With r²SCAN, we obtain for V6WFe in Amm2, #38 a volume per atom of 13.3 Å^3/atom. Calculations on YCuBN in P4/nmm, #129 with r²SCAN yield a volume per atom of 11.8 Å^3/atom. Calculations on SrMg2Pd2 in I4/mmm, #139 with r²SCAN yield a volume per atom of 22.4 Å^3/atom. Calculations on RbIBr in I4/mmm, #139 with r2SCAN+rVV10 yield a volume per atom of 42.3 Å^3/atom. With r²SCAN, we obtain for Rb3BaAc2O6 in C2/m, #12 a volume per atom of 21.6 Å^3/atom. Calculations on MnAu3In in P21/m with r²SCAN yield a volume per atom of 17.9 Å^3/atom. Calculations on BaAgNbS4 in P2_1/m, #11 with r2SCAN+rVV10 yield a volume per atom of 25.6 Å^3/atom. Calculations on Sr3PuO6 in R-3, #148 with r2SCAN+U yield a volume per atom of 17.3 Å^3/atom. With r²SCAN, we obtain for AgCuS in Fddd, #70 a volume per atom of 18.8 Å^3/atom. Experiment gives AgCuS (Pmc21) a volume of 17.58 Å³/atom (13 K, diffraction). Calculations on SrYAuSe2S in Cmcm, #63 with r²SCAN yield a volume per atom of 24.4 Å^3/atom. Calculations on La3SnO3 in C2/m with r²SCAN yield a volume per atom of 22.6 Å^3/atom. With r²SCAN, we obtain for CeNp5S6 in C2/m, #12 a volume per atom of 22.8 Å^3/atom. With r2SCAN+rVV10, we obtain for Li2YAcTe4 in P2/m, #10 a volume per atom of 31.1 Å^3/atom. With r²SCAN, we obtain for TiNi4As2 in P4_2/mnm, #136 a volume per atom of 12.7 Å^3/atom. With r²SCAN, we obtain for BaMg6Ga4 in P-6m2, #187 a volume per atom of 22.2 Å^3/atom. With r²SCAN, we obtain for ZrNbAlC in P6_3mc, #186 a volume per atom of 15.8 Å^3/atom. Calculations on BaCu5Ga7 in Imm2, #44 with r²SCAN yield a volume per atom of 15.9 Å^3/atom. With r²SCAN, we obtain for Fe3Pt4Cu in P4/mmm a volume per atom of 13.8 Å^3/atom. With r2SCAN+rVV10, we obtain for K5O2Br in Cmcm, #63 a volume per atom of 28.9 Å^3/atom. Calculations on K3NaCe3S8 in R-3m, #166 with r2SCAN+rVV10 yield a volume per atom of 27.8 Å^3/atom. With r²SCAN, we obtain for CsHgPO4 in Pnma, #62 a volume per atom of 18.0 Å^3/atom. With r2SCAN+U, we obtain for LiGd2MoO6 in C2/m, #12 a volume per atom of 11.9 Å^3/atom. Calculations on Tb5NiPb3 in P63/mcm with r²SCAN yield a volume per atom of 27.1 Å^3/atom. With r²SCAN, we obtain for Ti3Zn4 in R-3, #148 a volume per atom of 15.1 Å^3/atom. Calculations on Co4GeN in C2/c, #15 with r²SCAN yield a volume per atom of 10.5 Å^3/atom. With r²SCAN, we obtain for La3Ir7Pd2 in R-3m, #166 a volume per atom of 18.5 Å^3/atom. With r²SCAN, we obtain for Sc4Pd5In in P4/mmm a volume per atom of 17.8 Å^3/atom. Calculations on Sc6C2Bi3 in I4/mmm, #139 with r²SCAN yield a volume per atom of 21.8 Å^3/atom. With r²SCAN, we obtain for IrPdAl2 in P4/mmm a volume per atom of 13.9 Å^3/atom. With r2SCAN+rVV10, we obtain for C26H24N6O4 in P-1, #2 a volume per atom of 9.1 Å^3/atom. With r²SCAN, we obtain for Ni2PdGa3 in P4/mmm a volume per atom of 12.8 Å^3/atom. Calculations on BaCu2F8 in I-4, #82 with r²SCAN yield a volume per atom of 14.4 Å^3/atom.